Computed values

Co<sub>2</sub>Ge<sub>4</sub>Os in I4<sub>1</sub>22 was studied in r²SCAN, where its calculated band-gap energy equals 0.00 eV.
Within Boltzmann equation in r²SCAN+rVV10, TlHg3Cd3SnAs3Se12 in R3 (temperature: 200) is found to have a directionally averaged lattice thermal conductivity κ<sub>L</sub> at 200 K from the r2SCAN phonon BTE of 0.29 W/mK, a r2SCAN BTE phonon thermal conductivity κ<sub>ph</sub> in the direction of poorest heat conduction at 200 K of 0.24 W/mK, a κ<sub>ph</sub> anisotropy ratio (max/min, 200 K, r2SCAN-BTE) of 1.66, an average frequency-normalised phonon linewidth at 200 K (Boltzmann transport, r2SCAN) of 3.19 % and a fraction of the phonon thermal conductivity carried by interband tunneling at 200 K (r2SCAN BTE) of 36.50 %.
Within r²SCAN, Pt<sub>2</sub>S<sub>3</sub>Sr in P4<sub>1</sub>2<sub>1</sub>2 is found to have a V/N of 23.1 Å³/atom.
Within r²SCAN, with PBEsol+U's ε∞, PdUS2 in P21/c is found to have a static relative permittivity of 43.2.
pyrochlore Bi<sub>2</sub>O<sub>7</sub>Ru<sub>2</sub> was studied in r²SCAN, where its compression modulus equals 189 GPa.
Within r²SCAN+rVV10, Ba<sub>2</sub>GeS<sub>10</sub>Sb<sub>4</sub> in P4<sub>2</sub>/mbc is found to have a density of 4.36 g/cm³, an energy above the convex hull of competing phases of -5 meV atom⁻¹ and an E<sub>coh</sub> per atom of 3.88 eV/atom. As measured, Ba2GeS10Sb4 (tetragonal) has a density of 4.395 g/cm³ (calculated from X-ray cell).
O<sub>7</sub>V<sub>2</sub>Zr in Pa-3 was studied in r²SCAN, where its compression modulus equals 77 GPa. Experiment gives O7V2Zr (Pa-3) a bulk modulus of 17 GPa (high-pressure synchrotron X-ray powder diffraction).
B<sub>10</sub>Nb<sub>2</sub>Y<sub>2</sub>Zr in P6mm was studied in r²SCAN, where its compression modulus equals 228 GPa.